Simulation summary

r2SCAN shifted to the HSE06 gap gives MgInGaS$_4$ (Imma) an index of refraction for a-polarized light (589 nm) of 2.68, a real part of the refractive index for E ∥ b at 589 nm of 2.68 and a refractive index for 589 nm light polarised parallel to the c-axis of 2.75.

r2SCAN shifted to the HSE06 gap predicts that Cs2RbVO4 (P21/m) has a real part of the refractive index for E ∥ b at 589 nm of 1.76, a 589 nm refractive index along an indicatrix axis inclined at 16° to a of 1.77 and a refractive index at 589 nm at 15° to the c axis of 1.78.

r2SCAN+U shifted to the HSE06 gap gives SnCoCdO4 (Imma, orthorhombic) an index of refraction for a-polarized light (589 nm) of 2.04, a real part of the refractive index for E ∥ b at 589 nm of 2.10 and a refractive index for 589 nm light polarised parallel to the c-axis of 2.07.

r2SCAN+U+rVV10 shifted to the HSE06 gap gives Co$_5$FeO$_{12}$ (C2/m) a RI (λ = 589 nm, ⊥ ab plane) of 2.70, a real part of the refractive index for E ∥ b at 589 nm of 3.84 and an index of refraction for a-polarized light (589 nm) of 3.84.

r2SCAN+rVV10 shifted to the HSE06 gap gives C$_8$H$_2$N$_{10}$O$_9$ (Fdd2) an index of refraction for a-polarized light (589 nm) of 2.10, a real part of the refractive index for E ∥ b at 589 nm of 1.63 and a refractive index for 589 nm light polarised parallel to the c-axis of 1.89.

r2SCAN shifted to the HSE06 gap predicts that YScSi$_2$O$_7$ (C2) has a refractive index at 589 nm at 4° to the c axis of 1.72, a real part of the refractive index for E ∥ b at 589 nm of 1.77 and a refractive index at 589 nm nearly parallel to a* of 1.78.

r2SCAN+rVV10 shifted to the HSE06 gap gives CsLaSnSe$_3$ (P2$_1$/m) a refractive index at 589 nm nearly parallel to a* of 2.43, a refractive index at 589 nm at 8° to the c axis of 2.51 and a real part of the refractive index for E ∥ b at 589 nm of 3.72.

r2SCAN shifted to the HSE06 gap predicts that SrCu$_2$F$_6$ (C2/m) has a 589 nm refractive index along an indicatrix axis inclined at 39° to a of 1.42, a refractive index at 589 nm at 44° to the c axis of 1.47 and a real part of the refractive index for E ∥ b at 589 nm of 1.49.

r2SCAN shifted to the HSE06 gap predicts that SrNbO$_2$N (P4mm) has a real part of the refractive index at 589 nm with the electric field perpendicular to c of 2.16 and a refractive index for 589 nm light polarised parallel to the c-axis of 2.44.

r2SCAN shifted to the HSE06 gap predicts that La$_4$O$_4$SeS$_2$ (Amm2) has an index of refraction for a-polarized light (589 nm) of 2.80, a real part of the refractive index for E ∥ b at 589 nm of 2.30 and a refractive index for 589 nm light polarised parallel to the c-axis of 2.23.

r2SCAN+rVV10 shifted to the HSE06 gap gives KHC$_5$O$_4$S$_2$ (P2$_1$/c) a real part of the refractive index for E ∥ b at 589 nm of 1.75, a refractive index at 589 nm at 13° to the c axis of 1.99 and a 589 nm refractive index along an indicatrix axis inclined at 32° to a of 2.10.

r2SCAN+rVV10 shifted to the HSE06 gap predicts that Tl$_2$NbOF$_5$ (I4mm) has a real part of the refractive index at 589 nm with the electric field perpendicular to c of 1.82 and a refractive index for 589 nm light polarised parallel to the c-axis of 1.89.

r2SCAN+rVV10 shifted to the HSE06 gap gives Na$_2$LaBiSe$_4$ (P2/m) an index of refraction at 589 nm almost perpendicular to the ab-plane of 2.88, a 589 nm refractive index along an indicatrix axis inclined at 6° to a of 3.11 and a real part of the refractive index for E ∥ b at 589 nm of 3.20.

r2SCAN+rVV10 shifted to the HSE06 gap predicts that C7H4Ag2O6S (P-1) has a principal refractive index at 589 nm (21° from b) of 1.68, a 589 nm refractive index along an indicatrix axis inclined at 23° to a of 1.96 and a refractive index at 589 nm at 36° to the c axis of 2.08.

r2SCAN shifted to the HSE06 gap gives Ga$_2$GeS$_4$ (Cccm) an index of refraction for a-polarized light (589 nm) of 3.05, a real part of the refractive index for E ∥ b at 589 nm of 3.20 and a refractive index for 589 nm light polarised parallel to the c-axis of 3.16.

r2SCAN+rVV10 shifted to the HSE06 gap gives C$_{14}$H$_{12}$CuN$_6$O$_2$S$_2$ (P$\bar{1}$) a principal refractive index at 589 nm (24° from b) of 1.56, a 589 nm refractive index along an indicatrix axis inclined at 32° to a of 1.83 and a refractive index at 589 nm at 23° to the c axis of 2.05.

r2SCAN+rVV10 shifted to the HSE06 gap predicts that CsLi2(NH2)3 (Cmcm) has an index of refraction for a-polarized light (589 nm) of 1.66, a real part of the refractive index for E ∥ b at 589 nm of 1.66 and a refractive index for 589 nm light polarised parallel to the c-axis of 1.74.

r2SCAN+rVV10 shifted to the HSE06 gap predicts that CsNiCl3-type CsCdBr$_3$ has a real part of the refractive index at 589 nm with the electric field perpendicular to c of 1.90 and a refractive index for 589 nm light polarised parallel to the c-axis of 1.91. Experiment gives it a refractive index of 1.76 (at 1000 nm, quoted in a review table).

r2SCAN+U shifted to the HSE06 gap gives LuMoO$_4$ (C2/c) a refractive index at 589 nm nearly normal to the ac plane of 2.35, a refractive index at 589 nm nearly parallel to a* of 2.37 and a refractive index at 589 nm at 3° to the c axis of 2.53.

r2SCAN shifted to the HSE06 gap predicts that RbMg(CO$_3$)F (P$\bar{6}$2m) has a real part of the refractive index at 589 nm with the electric field perpendicular to c of 1.59 and a refractive index for 589 nm light polarised parallel to the c-axis of 1.46.

r2SCAN+rVV10 shifted to the HSE06 gap predicts that C$_4$H$_5$CuN$_2$S$_3$ (P2$_1$/c) has a refractive index at 589 nm at 31° to the c axis of 1.89, a real part of the refractive index for E ∥ b at 589 nm of 2.18 and a 589 nm refractive index along an indicatrix axis inclined at 16° to a of 2.33.

r2SCAN+U shifted to the HSE06 gap gives K2Co3F8 (C2/m) a refractive index at 589 nm nearly parallel to a* of 1.44, a refractive index at 589 nm at 7° to the c axis of 1.45 and a real part of the refractive index for E ∥ b at 589 nm of 1.46.

r2SCAN+rVV10 shifted to the HSE06 gap predicts that C$_{16}$H$_{12}$BrFO$_2$S (P$\bar{1}$) has a 589 nm refractive index along an indicatrix axis inclined at 37° to a of 1.72, a principal refractive index at 589 nm (39° from b) of 1.81 and a refractive index at 589 nm at 43° to the c axis of 1.99.

r2SCAN+U shifted to the HSE06 gap gives Li$_2$Tl$_3$MoF$_9$ (P$\bar{3}$m1) a real part of the refractive index at 589 nm with the electric field perpendicular to c of 1.84 and a refractive index for 589 nm light polarised parallel to the c-axis of 1.89.

r2SCAN+rVV10 shifted to the HSE06 gap gives Na$_4$Ac$_3$PuS$_8$ (R$\bar{3}$m) a real part of the refractive index at 589 nm with the electric field perpendicular to c of 2.19 and a refractive index for 589 nm light polarised parallel to the c-axis of 2.06.

r2SCAN+rVV10 shifted to the HSE06 gap gives Cs$_2$Rb$_2$HgSb$_2$ (R$\bar{3}$m) a real part of the refractive index at 589 nm with the electric field perpendicular to c of 2.56 and a refractive index for 589 nm light polarised parallel to the c-axis of 4.36.

r2SCAN shifted to the HSE06 gap predicts that TmScO2Te (P21/m) has a n(589 nm) for E ⊥ bc of 2.50, a real part of the refractive index for E ∥ b at 589 nm of 2.54 and a refractive index for 589 nm light polarised parallel to the c-axis of 2.71.

r2SCAN shifted to the HSE06 gap gives benjaminite Ag$_3$Bi$_7$S$_{12}$ a 589 nm refractive index along an indicatrix axis inclined at 33° to a of 4.23, a refractive index at 589 nm at 21° to the c axis of 4.61 and a real part of the refractive index for E ∥ b at 589 nm of 4.84.

r2SCAN shifted to the HSE06 gap predicts that K$_3$FeNp$_2$O$_9$ (P$\bar{3}$m1) has a real part of the refractive index at 589 nm with the electric field perpendicular to c of 2.38 and a refractive index for 589 nm light polarised parallel to the c-axis of 2.41.

r2SCAN shifted to the HSE06 gap gives Ba$_2$Cu$_7$(AsO$_4$)$_6$ (P$\bar{1}$) a principal refractive index at 589 nm (16° from b) of 1.84, a 589 nm refractive index along an indicatrix axis inclined at 21° to a of 1.90 and a refractive index at 589 nm at 26° to the c axis of 1.94.

r2SCAN shifted to the HSE06 gap gives CsGdCr$_2$O$_8$ (P$\bar{3}$m1) a real part of the refractive index at 589 nm with the electric field perpendicular to c of 1.94 and a refractive index for 589 nm light polarised parallel to the c-axis of 1.96.

r2SCAN+rVV10 shifted to the HSE06 gap predicts that HfTiS$_4$ (C2/m) has a n(589 nm) for E ⊥ bc of 3.41, a real part of the refractive index for E ∥ b at 589 nm of 4.09 and a refractive index for 589 nm light polarised parallel to the c-axis of 4.40.